Simulation summary

formula  symmetry  system  functional  remark  result  experimental value
BaMgIn3  I-4m2  +1% equibiaxial strain in (001)  PBEsol  -  density of states within about 0.2 eV of the Fermi energy 0.343 states/eV per atom; E_strain 1.364 meV/atom; mean in-plane stress σ∥ (positive = tensile) 0.689 GPa  -
GeSi2N4  Fd-3m  at 7.5 GPa  DD-r2SCANH  -  theoretical direct band gap 5.441 eV  -
Zr4RhGe  I422  -  PET-OMAD-S (machine-learned potential)  -  mean atomic volume 19.2 Å³ per atom  -
tetragonal GeP  I4mm  -  PBEsol  -  mean atomic volume 17.5 Å³ per atom  GeP (C2/m): volume = 20.75 Å³/atom (90 K, diffraction)
LuZr2N3  P-3m1  -  PBEsol  without LO-TO splitting  highest Γ-point phonon frequency 526 cm-1  -
BeCd3Te4  P3m1  -  PBEsol  without LO-TO splitting  highest Γ-point phonon frequency 451 cm-1  -
Cu3AgSi2Se6  P1  -  r2SCAN  -  formation energy per atom -0.34 eV atom⁻¹  -
NbSnS2Se2  P-3m1  (0001) in-plane biaxial strain of +2.4%, no out-of-plane cell relaxation  r2SCAN  -  density of states within about 0.2 eV of the Fermi energy 0.399 states/eV per atom  -
Ti2TaNbCu8  C2/m  -2% equibiaxial strain in (010)  r2SCAN  -  density of states within about 0.4 eV of the Fermi energy 0.434 states/eV per atom; E_strain 12.36 meV/atom; mean in-plane stress σ∥ (positive = tensile) -7.749 GPa  -
TaNbSi3C5  P3m1  -  LDA  -  mean atomic volume 11.6 Å³ per atom  -
PbGe3Si  Imm2  -1.5% [010] uniaxial strain  PET-MAD-S 1.6 (machine-learned potential)  -  wavenumber of the lowest-lying optical phonon at the Brillouin zone centre (negative if imaginary) 32.51 cm-1  -
NbCuAg  P63/mmc  -  vdW-DF  -  mean atomic volume 16.3 Å³ per atom  -
TiSiO4  F-43m  +3% equibiaxial strain in (001)  PBEsol  -  mean atomic volume 20.9 Å³ per atom  -
MgAg2Cu  I4/mmm  -1.2% equibiaxial strain in (110)  r2SCAN  -  density of states within about 0.2 eV of the Fermi energy 0.282 states/eV per atom; mean Fermi velocity ⟨vF⟩ 12.71 10⁵ m/s; E_strain 1.961 meV/atom; mean in-plane stress σ∥ (positive = tensile) -1.702 GPa  -
CsLaSeTe  R3m  -  WC  -  hole effective mass (harmonic mean over directions) 0.570 m_e  -
LuScSi2O7  C2  -  r2SCAN  -  mean bond length at the Sc site for 6-fold coordination 2.128 Å; mean bond length at the Lu site for 6-fold coordination 2.236 Å  -